orthorhombic perovskite KCdF3: theory against experiment

Volume
- calculated, r²SCAN+rVV10: 15.91 Å³/atom
- calculated, r2SCAN meta-GGA: 16.18 Å³/atom
- lab: 16.13 Å³/atom (diffraction)